Cs2ZnCl4 (I4/mmm) by PET-OMat-S (machine-learned potential) -> volume per atom 32.6 Å³/atom
NbRu5 (P-62m) by optB88-vdW -> volume per atom 14.6 Å³/atom
Mg2Zn4S2TeSe3 (C2) by DFT (r2SCAN) -> volume per atom 23.7 Å³/atom
TaWS2Te2 (P3m1) by BEEF-vdW -> volume per atom 23.9 Å³/atom
AgCuCdSiTe4 (I-4) by PET-OMat-S (machine-learned potential) -> volume per atom 30.4 Å³/atom
Zn2SnTe2Se2 (P2), at 6 GPa by N12 -> volume per atom 25.1 Å³/atom
MgInCu3Ag (R3m) by r²SCAN+SOC -> volume per atom 15.5 Å³/atom
RbBrCl2 (P63/mmc) by PBEsol+D4 -> volume per atom 42.5 Å³/atom
Hf4RhPd (P4/mmm) by DFT (LDA) -> volume per atom 17.9 Å³/atom
Cd3HgZn2Se6 (P1) by DFT-PBEsol -> volume per atom 26.1 Å³/atom
zinc-blende GaAs (F-43m), +3.6% uniaxial strain along [111] by GFN1-xTB (tight binding) -> volume per atom 24.6 Å³/atom [expt.: unstrained GaAs (F-43m): volume 22.59 Å³/atom (diffraction)]
In4P3Sb (Pmm2) by HISS+SOC -> volume per atom 27.2 Å³/atom
Sr2OTe (P4/nmm) by MACE-MPA-0 (machine-learned potential) -> volume per atom 27.8 Å³/atom
MgHfO3 (magnesium hafnate) (R-3) by DFT-PBEsol -> volume per atom 11.4 Å³/atom
AgRhSnS4 (Imma) by DFT-PBEsol -> volume per atom 19.8 Å³/atom
Rb2Se (Fdd2) by DFT (r2SCAN) -> volume per atom 41.3 Å³/atom [expt.: Rb2Se (Fm-3m): volume 42.97 Å³/atom (diffraction)]
SrMg6In2 (P4/mmm) by TM -> volume per atom 25.1 Å³/atom
MgGe2I6 (C2/m) by DFT (LDA) -> volume per atom 33.0 Å³/atom
HfZr2 (P6/mmm), -0.5% biaxial strain in the (0001) plane by hybrid DFT (HSE06) -> volume per atom 22.5 Å³/atom
LaIrSn3 (I4mm) by DFT (r2SCAN) -> volume per atom 25.3 Å³/atom
MgGa2HfO6 (R3) by MACE-MPA-0 (machine-learned potential) -> volume per atom 10.8 Å³/atom
HfZrVNi (P4mm) by PET-OMat-S (machine-learned potential) -> volume per atom 17.1 Å³/atom
HfS2 (hafnium disulfide) (R-3m), pressurized to 1.5 GPa by HSE06+D3 -> volume per atom 21.9 Å³/atom
AlB2N2P (I-4m2), -1.5% uniaxial strain along [001] by DFT (r2SCAN) -> volume per atom 9.3 Å³/atom
Ba4LiZn3Ge4 (I-42m) by PET-OMat-S (machine-learned potential) -> volume per atom 27.4 Å³/atom
BiNbO4 (bismuth niobate) (Cmc21), +1.5% uniaxial strain parallel to [010] by hybrid DFT (HSE06) -> volume per atom 14.1 Å³/atom [expt.: unstrained BiNbO4 (P-1): volume 13.55 Å³/atom (diffraction)]
TiNbSiGe (Pmm2) by PET-MAD-S 1.6 (machine-learned potential) (remark: doubtful: it relaxed to a cell whose proportions differ from the given one's by over 8%) -> volume per atom 16.1 Å³/atom
CsTlGeCl5Br (Imm2) by DFT (LDA) -> volume per atom 25.5 Å³/atom
InAl3Sb2As2 (Amm2) by DFT-PBEsol -> volume per atom 27.1 Å³/atom
PdAu2 (C2/m) by vdW-DF3-opt1 -> volume per atom 16.4 Å³/atom
Ag4Pb2S2Te3Se (P1) by DFT (LDA) -> volume per atom 28.4 Å³/atom
TaPdGeSi (Pmn21) by optPBE-vdW -> volume per atom 16.6 Å³/atom